First-principles data

When CuZnHgBS4 in I-4, #82 is calculated with hybrid DFT (HSE06), the volume is 18.0 Å³ per atom.
When C6H4Br2O2Se in Pc, #7 (at 2 GPa) is calculated with CHGNet 0.3.0+D3(BJ) (machine-learned potential), the volume is 11.8 Å³ per atom. When C6H4Br2O2Se (Pc) at ambient pressure is measured, the volume is 13.96 Å³/atom (120 K, diffraction).
When Au6BBi2 in Fm-3m, #225 is calculated with PET-OMat-S (machine-learned potential), the volume is 19.4 Å³ per atom.
We ran DFT (r2SCAN) on Mo3RhPt2 in P3m1, #156 and found that its volume is 15.3 Å³ per atom.